Calculated properties

PtNiGeSi (Pm, monoclinic) was studied in r2SCAN, where its density of states within about 0.2 eV of the Fermi level equals 0.233 states/eV per atom.
Within PBEsol, Pt (Fm-3m) is found to have a density of states within about 0.2 eV of the Fermi level of 1.767 states/eV per atom, a mean Fermi velocity of 4.371 10⁵ m/s, a shear modulus (Hill average) of 65.73 GPa, a Young's modulus (Hill average) of 183.3 GPa, an elastic constant C11 of 359.8 GPa and an elastic constant C12 of 255.2 GPa. Measurements on Pt (Fm-3m) find a shear modulus of 61 GPa (fcc, commercial purity), a Young's modulus of 167 GPa (polycrystal, drawn), a C11 of 346.7 GPa (fcc, 298 K) and a C12 of 250.7 GPa (single crystal, 300 K).
Within r2SCAN, Ni2GeSi (Pmm2) (+2% uniaxial strain along [100]) is found to have a density of states within about 0.2 eV of the Fermi level of 0.288 states/eV per atom and a mean Fermi velocity of 6.192 10⁵ m/s.
Cu4In3Sn (Pmm2, orthorhombic) (uniaxial [001] strain of -2.4%) was studied in PBE, where its density of states within about 0.2 eV of the Fermi level equals 0.344 states/eV per atom and its uniaxial stress, positive in tension equals -2.233 GPa.
Within PBEsol, L10 NiFe (P4/mmm) (started as Cmmm) is found to have a density of states within about 0.2 eV of the Fermi level of 0.646 states/eV per atom, a mean Fermi velocity of 4.632 10⁵ m/s, a spin polarisation near the Fermi level of -41.28 % and a largest spin moment on one atom of 2.612 μB. In the lab, Fe0.5Ni0.5 (alloy, Fm-3m) shows an ordered moment of 2.6 μB (for Fe, neutron diffraction and magnetometry).
Within PBE, ZrVS4 (P-6m2, hexagonal) is found to have a density of states within about 0.2 eV of the Fermi level of 0.326 states/eV per atom, a spin polarisation near the Fermi level of -51.99 % and a largest spin moment on one atom of 0.806 μB.
Ni4AuCuSn2 (R-3m, rhombohedral) was studied in PBE, where its density of states within about 0.2 eV of the Fermi level equals 0.541 states/eV per atom.
omega-phase titanium was studied in r2SCAN, where its density of states within about 0.2 eV of the Fermi level equals 0.812 states/eV per atom, its mean Fermi velocity equals 2.244 10⁵ m/s, its shear modulus (Hill average) equals 68.67 GPa, its Young's modulus (Hill average) equals 172.6 GPa, its energy relative to the hcp structure equals -15.08 meV/atom and its Poisson's ratio (Hill average) equals 0.257. In the lab, Ti (P6/mmm) shows a shear modulus of 60 GPa (polycrystal, resonant ultrasound) and a Young's modulus of 152 GPa (polycrystal, resonant ultrasound). In the lab, Ti (hcp, P63/mmc) shows a Poisson's ratio of 0.34.
Within revTPSS, Si2CGe (Cm) is found to have a density of states within about 0.2 eV of the Fermi level of 0.117 states/eV per atom.
Mo2Ir (Fm-3m) (on the lattice of Mo2Co) was studied in PBE, where its density of states within about 0.2 eV of the Fermi level equals 0.817 states/eV per atom and its mean Fermi velocity equals 4.427 10⁵ m/s.
NbSi3C2Ge2 (Amm2, orthorhombic) (pressurized to 10 GPa) was studied in MS2, where its density of states within about 0.2 eV of the Fermi level equals 0.290 states/eV per atom.
Within LDA, WNbSe3Te (P3m1) (+2% biaxial strain in the (0001) plane) is found to have a density of states within about 0.2 eV of the Fermi level of 0.514 states/eV per atom.
Within PBEsol, fluorite-type platinum dialuminide (Fm-3m, cubic) is found to have a density of states within about 0.2 eV of the Fermi level of 0.390 states/eV per atom and a mean Fermi velocity of 9.981 10⁵ m/s.
CdIn2SnO6 (P-6m2, hexagonal) was studied in PBE+D3, where its density of states within about 0.2 eV of the Fermi level equals 0.101 states/eV per atom.
CaPd5 (P6/mmm, hexagonal) was studied in PBEsol, where its density of states within about 0.2 eV of the Fermi level equals 0.848 states/eV per atom.
SnGePb (Imm2) was studied in PBEsol, where its density of states within about 0.2 eV of the Fermi level equals 0.143 states/eV per atom.
Within LAK, B1 niobium carbide (pressurized to 4.5 GPa) is found to have a density of states within about 0.2 eV of the Fermi level of 0.352 states/eV per atom, a mean Fermi velocity of 8.495 10⁵ m/s, a Drude plasma energy (mean over directions) of 7.699 eV and a resistivity times mean free path, ρλ (mean over directions) of 7.162 10⁻¹⁶ Ω m².
Within PBE, NiAs-type molybdenum mononitride (P63/mmc, hexagonal) is found to have a density of states within about 0.2 eV of the Fermi level of 0.838 states/eV per atom, a mean Fermi velocity of 3.583 10⁵ m/s, a shear modulus (Hill average) of 118.7 GPa, a Young's modulus (Hill average) of 318.8 GPa, an elastic constant C11 of 545.5 GPa and an elastic constant C12 of 242.7 GPa. Experiment gives MoN (P63mc) a shear modulus of 190 GPa (ultrasonic sound velocities).
Within PBEsol, Eu2CrMnBi4 (Imm2) (remark: doubtful) is found to have a density of states within about 0.2 eV of the Fermi level of 0.982 states/eV per atom and a spin polarisation near the Fermi level of 0.58 %.
L12 NbCo3 (biaxially strained by -1% in the (001) plane) was studied in PBEsol, where its density of states within about 0.2 eV of the Fermi level equals 0.928 states/eV per atom, its mean Fermi velocity equals 2.737 10⁵ m/s, its energy relative to the unstrained cell equals 2.943 meV/atom and its mean in-plane stress, positive in tension equals -4.101 GPa.
Within LDA, PtCu (P4/mmm, tetragonal) (remark: doubtful) is found to have a density of states within about 0.2 eV of the Fermi level of 0.855 states/eV per atom.
C54 titanium disilicide (Fddd, orthorhombic) (biaxially strained by +1.5% in the (010) plane) was studied in r2SCAN, where its density of states within about 0.2 eV of the Fermi level equals 0.353 states/eV per atom, its energy relative to the unstrained cell equals 8.866 meV/atom and its mean in-plane stress, positive in tension equals 6.488 GPa.
Within LDA, Al2NAs (Pmn21, orthorhombic) is found to have a density of states within about 0.2 eV of the Fermi level of 0.085 states/eV per atom.
Co3NiC2 (Pm, monoclinic) (biaxially strained by +2.4% in the (001) plane) was studied in SCAN, where its density of states within about 0.2 eV of the Fermi level equals 0.586 states/eV per atom.
Within LDA, TiSn2Se6 (R-3, rhombohedral) ((0001) biaxial strain, ε∥ = -1.5%, ε⊥ = 0) is found to have a density of states within about 0.2 eV of the Fermi level of 0.478 states/eV per atom, an energy relative to the unstrained cell of 4.837 meV/atom and a mean in-plane stress, positive in tension of -2.244 GPa.
Within PBEsol, D022 vanadium trialuminide (I4/mmm, tetragonal) (remark: doubtful) is found to have a density of states within about 0.2 eV of the Fermi level of 0.213 states/eV per atom.
Within PBEsol, CdSnHg2Se4 (Pmmm, orthorhombic) (biaxially strained by -4.5% in the (001) plane) (remark: doubtful: the k-mesh, or the interpolation on it, may be too coarse) is found to have a density of states within about 0.2 eV of the Fermi level of 0.223 states/eV per atom.
Au7Zn (P2/m, monoclinic) (uniaxial [010] strain of +1.5%) was studied in TPSS, where its density of states within about 0.2 eV of the Fermi level equals 0.293 states/eV per atom.
Within LDA, YPt2PbP (P4/nmm, tetragonal) is found to have a density of states within about 0.2 eV of the Fermi level of 0.417 states/eV per atom.
Within r2SCAN, Pd5NiGeSi2 (Amm2, orthorhombic) is found to have a density of states within about 0.2 eV of the Fermi level of 0.209 states/eV per atom.
MnZnO2 (Pmc21) (-3% biaxial strain in the (001) plane) was studied in PBE (remark: doubtful), where its density of states within about 0.2 eV of the Fermi level equals 0.063 states/eV per atom and its spin polarisation near the Fermi level equals 74.13 %.
PbI4 (lead(IV) iodide) (P-43m, cubic) was studied in LDA, where its density of states within about 0.2 eV of the Fermi level equals 0.950 states/eV per atom.